When ScPdNi4 [F-43m] (+3% uniaxial strain along [110]) is calculated with GGA-PBEsol (remark: without LO-TO splitting), the highest phonon wavenumber at q = 0 (without LO–TO splitting) is 372 cm⁻¹.

We ran r²SCAN on Hf2InO [R3m] and found that its D(E) averaged from about 0.2 eV below to about 0.2 eV above E_F is 0.691 states/eV per atom, its ⟨v_F⟩ is 2.713 10⁵ m/s, its orientationally averaged unscreened plasma frequency is 3.522 eV, its in-plane Drude plasma frequency is 3.617 eV, its c-axis Drude plasma frequency is 3.324 eV and its mean ρ_0 × λ over crystal directions is 16.80 10⁻¹⁶ Ω m².

We ran HSE on NbPdS2 [R-3m] and found that its mean atomic volume is 17.7 Å³ per atom.

When CaCdF4 [P4/mmm] (1 + 1 superlattice) is calculated with r²SCAN (remark: doubtful), the lattice thermal conductivity (κ_xx + κ_yy + κ_zz)/3 at room temperature is 4.585 W m⁻¹ K⁻¹, the phonon thermal conductivity κ_ph in the plane normal to c at room temperature is 4.778 W m⁻¹ K⁻¹, the lattice thermal conductivity in the c direction at room temperature is 4.199 W m⁻¹ K⁻¹ and the average lattice thermal conductivity of the isotopically pure crystal at room temperature is 4.600 W m⁻¹ K⁻¹.

When BeHg4STe4 [Imm2] is calculated with r²SCAN, the mean atomic volume is 30.6 Å³ per atom.

We ran DFT-LDA on AuSnSb [P3m1] (at 6 GPa) and found that its mean atomic volume is 22.2 Å³ per atom.

When InAl2 [C2/m] is calculated with RPA@r²SCAN (remark: doubtful: it includes the strain energy of another functional's geometry), the E_f is 0.13 eV atom⁻¹.

When Ca2LiO2Br [R-3m] is calculated with r²SCAN, the calculated electronic band gap is 3.88 eV.

We ran evGW0@r²SCAN on RbMg4Sb3 [R-3m] and found that its calculated direct band gap is 1.831 eV.

When GeH [R-3m] is calculated with PBE0, the calculated electronic band gap is 2.44 eV.

When ZnTe [F-43m] (+2.25% biaxial strain in the (111) plane) is calculated with GGA-PBEsol (remark: without LO-TO splitting), the highest phonon wavenumber at q = 0 (without LO–TO splitting) is 177 cm⁻¹. Measurements on unstrained ZnTe (F-43m) find a highest zone-centre phonon of 176.8 cm⁻¹ (inelastic neutron scattering at room temperature).

We ran PET-OMat-S (machine-learned potential) on Co6ZnGaSi4 [P6/mmm] and found that its E_f is -0.38 eV atom⁻¹.

We ran DFT-LDA on Ba5Te3SSe [Cm] (+1.8% shear strain between [001] and [010]) and found that its calculated direct band gap is 1.805 eV.

We ran GGA-PBEsol on NaLi2BiCl6 [R3] and found that its elastic-constant Debye temperature T_D is 205.9 K.

We ran HSE on Ni3ZnAl2 [P4/mmm] (remark: without LO-TO splitting) and found that its highest phonon wavenumber at q = 0 (without LO–TO splitting) is 340 cm⁻¹.

We ran GGA-PBEsol on Ca2MgPAs [Cmc21] (+2.4% biaxial strain in the (010) plane) and found that its lowest Γ-point phonon frequency excluding acoustic modes (imaginary reported as negative) is 90.87 cm⁻¹, its relative permittivity ε_r (electronic contribution, averaged over directions) is 8.764 and its long-wavelength index of refraction (isotropic average) is 2.961.

We ran MS-PBEl on Ba2AuIn3 [Cm] (remark: doubtful: it includes the strain energy of another functional's geometry) and found that its E_f is -0.59 eV atom⁻¹.

When CsBrF2 [Pnnm] is calculated with DFT-LDA, the hole conductivity effective mass (directional harmonic mean) is 2.468 m0.

When Sn7Ge [Cm] (at 4 GPa) is calculated with r²SCAN, the unit-cell parameter a is 16.54 Å, the lattice parameter b is 4.438 Å, the cell length c is 7.687 Å, the ρ is 6.000 g/cm3, the avg. NN distance r_NN is 2.688 Å and the min. Ge–1NN distance is 2.626 Å.

We ran HISS on In4GaPAs4 [Imm2] and found that its mean atomic volume is 26.2 Å³ per atom.

When CsPbCO3F [P-6m2] (+1.5% biaxial strain in the (0001) plane, other dimensions held) is calculated with PET-OMat-S (machine-learned potential), the E_strained − E_unstrained is 2.544 meV per atom and the mean biaxial stress (tension positive) is 1.391 GPa.

When TaNi2Pb [Fm-3m] is calculated with GGA-PBEsol, the second-order elastic constant C44 is 65.27 GPa and the Poisson's ratio (Hill) is 0.409.

We ran MACE-MPA-0 (machine-learned potential) on Sr2SnTe3Se [Ama2] and found that its Voigt–Reuss–Hill shear modulus is 11.87 GPa, its Young's modulus E in the Hill approximation is 30.45 GPa, its Poisson's ratio (Hill) is 0.283, its polycrystalline P-wave velocity is 2.823 km s⁻¹, its shear sound speed (polycrystalline) is 1.553 km s⁻¹ and its elastic-constant Debye temperature T_D is 155.4 K.

We ran MACE-MPA-0 (machine-learned potential) on TaCuAl4 [P4/mmm] and found that its mean atomic volume is 17.4 Å³ per atom.